First-principles data

[DFT (r2SCAN)] N2SrZr (space group P4/mmm): volume per atom = 16.9 A^3/atom
[DFT (r2SCAN)] BBeNaO3 (space group P63/m): volume per atom = 10.1 A^3/atom
[DFT (r2SCAN)] CeNOsP (space group P4/nmm): volume per atom = 15.9 A^3/atom
[r²SCAN+rVV10] Sc3Ta3O2Se10 (space group P-1): volume per atom = 22.6 A^3/atom
[DFT (r2SCAN)] Hf3Rh3Ge2As (space group P-62m): volume per atom = 16.3 A^3/atom
[DFT (r2SCAN)] CsH3Mg (space group Pm-3m): volume per atom = 15.3 A^3/atom
[DFT (r2SCAN)] CaCo2O6Pr (space group R32): volume per atom = 10.8 A^3/atom
[DFT (r2SCAN)] In2La5Th (space group I4/mmm): volume per atom = 32.2 A^3/atom
[DFT (r2SCAN)] Li2MgSi (space group R-3m): volume per atom = 16.1 A^3/atom
[DFT (r2SCAN)] Li2O4W (space group P21/c): volume per atom = 10.4 A^3/atom; vs observed: Li2O4W (C2/c): volume = 10.36 Å³/atom (diffraction)
[DFT (r2SCAN)] CHfNTa (space group P4/mmm): volume per atom = 11.4 A^3/atom
[r²SCAN+rVV10] Cl6HfIn2 (space group P-3m1): volume per atom = 26.9 A^3/atom
[DFT (PBEsol)] ScSe2Y (space group P-3m1): volume per atom = 21.6 A^3/atom
[DFT (r2SCAN)] Ho3Mg2N4 (space group R-3m): volume per atom = 13.4 A^3/atom
[r²SCAN+rVV10] BaI6In2Tl2 (space group I4/mmm): volume per atom = 39.7 A^3/atom
[r²SCAN+rVV10] CrSe2Sn (space group Cmcm): volume per atom = 25.5 A^3/atom
[optB86b-vdW] LaOs2PSi (space group I4mm): volume per atom = 17.4 A^3/atom
[DFT (r2SCAN)] S2SrY (space group Fd-3m): volume per atom = 23.8 A^3/atom
[r²SCAN+rVV10] MgBe2Cl6 (space group C2): volume per atom = 21.0 A^3/atom
[DFT (r2SCAN)] Al5Mg3N12ScSi3 (space group P1): volume per atom = 10.8 A^3/atom
[DFT (r2SCAN)] HfOsP (space group P-62m): volume per atom = 15.0 A^3/atom
[DFT (r2SCAN)] CoCu2O4Rh (space group C2/m): volume per atom = 10.7 A^3/atom
[hybrid DFT (HSE06)] CrMgMoO4 (space group C2): volume per atom = 10.9 A^3/atom
[DFT (r2SCAN)] Ba2Nb3VO12 (space group P1): volume per atom = 13.6 A^3/atom
[DFT (r2SCAN)] Ca2GaGe3 (space group P63mc): volume per atom = 22.9 A^3/atom
[DFT (r2SCAN)] KSe (space group P63/m): volume per atom = 33.8 A^3/atom
[hybrid DFT (HSE06)] F4ITl (space group C2/m): volume per atom = 23.3 A^3/atom
[DFT (r2SCAN)] BiHLa4O9S3 (space group Cc): volume per atom = 17.5 A^3/atom
[DFT (r2SCAN)] Au4Ca3Ga5Zn2 (space group Immm): volume per atom = 19.2 A^3/atom
[r²SCAN+rVV10] stannite CuInSe4Zn2: volume per atom = 23.3 A^3/atom
[r²SCAN+rVV10] YSc (space group Fd-3m): volume per atom = 28.6 A^3/atom
[DFT (r2SCAN)] KNa2Nb2O14P3 (space group C2/c): volume per atom = 12.8 A^3/atom